We ran GGA-PBEsol on TaAu5 [No. 10] and found that its computed bandgap is 0.00 eV. We ran GGA-PBEsol on LaMoN3 [No. 11] and found that its E_form is -0.96 eV/atom. When SnIn2Te4 [No. 166] is calculated with r²SCAN+rVV10 (remark: without LO-TO splitting), the maximum zone-center phonon frequency (no LO-TO splitting) is 156 1/cm. When Al3BP3Sb [Pmm2] is calculated with HSE03+SOC, the computed bandgap is 0.00 eV. When Ge2Si [No. 141] (ε_biax = +1% in the (110) plane) is calculated with PET-MAD-S 1.6 (machine-learned potential), the energy difference ΔE with respect to the unstrained lattice is 1.682 meV per atom and the average in-plane stress (σxx + σyy)/2 (tensile > 0) is 1.194 GPa. When ordered Na0.5Rb0.5Te0.5Se0.5 [No. 156] is calculated with HSE, the computed minimum vertical band gap is 1.812 eV. We ran HSE on wurtzite CdSe [P63mc] and found that its computed bandgap is 1.64 eV. As measured, it has a band gap of 1.74 eV (300 K). We ran GGA-PBEsol on SrAuAg [P-6m2] and found that its bulk modulus B is 52 GPa. We ran vdW-DF3-opt2 on V2O3 [No. 71] and found that its DOS near EF (about ±0.2 eV) is 0.475 states/eV per atom. We ran GGA-PBEsol on BaAu2P2 [No. 11] (remark: without LO-TO splitting) and found that its maximum zone-center phonon frequency (no LO-TO splitting) is 273 1/cm. When Sc6Tl2InS3 [No. 12] is calculated with LDA, the DOS near EF (about ±0.4 eV) is 0.530 states/eV per atom. When AuGa [No. 141] is calculated with LDA, the cell volume per atom is 16.5 Å^3/atom. Experimentally, AuGa (Pnma) has a volume of 17.14 Å³/atom (diffraction). When ZnGa3Si4 [No. 44] is calculated with v2-sregTM, the computed bandgap is 0.00 eV. When HfV3S3Se5 [No. 6] is calculated with HSE06+D3(BJ), the magnetization M is 0.27 μ_B/atom. When FeB-type TiSi [Pnma] is calculated with TPSS, the DOS near EF (about ±0.2 eV) is 0.293 states/eV per atom. We ran GGA-PBEsol on ordered LiCl0.5I0.5 [No. 122] and found that its E_form is -1.61 eV/atom. When Hg7Se2Te5 [R3m] is calculated with r²SCAN+D3(BJ)+SOC (remark: doubtful: it includes the strain energy of another functional's geometry), the E_form is -0.21 eV/atom. We ran r²SCAN on MgPtIn [F-43m] and found that its cell volume per atom is 21.0 Å^3/atom. When MgWCl6 [No. 148] is calculated with GGA-PBEsol (remark: without LO-TO splitting), the maximum zone-center phonon frequency (no LO-TO splitting) is 360 1/cm. When ordered Ba0.25Sr0.75O [No. 221] (ε_biax = +2% in the (001) plane) is calculated with rigid-ion Morse (force field), the min. optical phonon freq. at Γ (imag. as negative) is 76.91 1/cm. We ran r²SCAN+D3(BJ) on BaBi2O4 [No. 12] (P = 3 GPa) and found that its lattice parameter a is 19.14 Å, its length of lattice vector b is 4.383 Å, its c is 5.856 Å, its calculated density is 8.374 g/cm³, its average nearest-neighbor distance ⟨dNN⟩ is 2.144 Å and its shortest bond length from Bi to its first coordination sphere is 2.016 Å. We ran QSGW on ordered Sc0.75Al0.25N [No. 221] (P = 20 GPa) and found that its computed minimum vertical band gap is 1.315 eV. When ordered Cd0.5Hg0.5Se0.75S0.25 [No. 5] is calculated with HSE, the effective mass of electrons is 0.07 m₀. When InSbSe3 [Cmc21] (-3% uniaxial strain along [100]) is calculated with GW (G0W0 from HSE06), the computed minimum vertical band gap is 1.699 eV. As measured, unstrained InSbSe3 (Pnma) has a band gap of 0.92 eV (optical measurement). When Mg2RhAu4 [No. 139] is calculated with r²SCAN+rVV10, the cell volume per atom is 17.8 Å^3/atom. We ran HSE on AgLi4NBr2 [No. 166] and found that its E_form is -0.74 eV/atom. When ordered AgAuTe0.5Se0.5 [No. 35] is calculated with r²SCAN+D3(BJ), the hole eff. mass (directional harmonic avg.) is 0.272 m₀ and the ω_max(Γ) of the simulation cell is 221.6 1/cm. We ran r²SCAN+D3(BJ) on SiH3I [Pmn21] (at 4.5 GPa) and found that its computed minimum vertical band gap is 2.691 eV. We ran GGA-PBEsol on Na2YScSe3S [No. 6] and found that its vL (polycrystal) is 4.551 km s⁻¹, its aggregate shear-wave velocity VS is 2.678 km s⁻¹ and its θD from elastic constants is 310.7 K. We ran SevenNet-0 (machine-learned potential) on Zr3NbGa2N2 [No. 156] and found that its E_form is -1.04 eV/atom. When IrAl5 [No. 140] is calculated with WC, the DOS near EF (about ±0.4 eV) is 0.308 states/eV per atom. When ordered Al0.5Ga0.5As0.5Sb0.5 [No. 9] is calculated with rSCAN (remark: doubtful: it includes the strain energy of another functional's geometry), the Al2AsSb–Ga2AsSb mixing energy (I-42d endmembers as reference) is 3.283 meV per atom.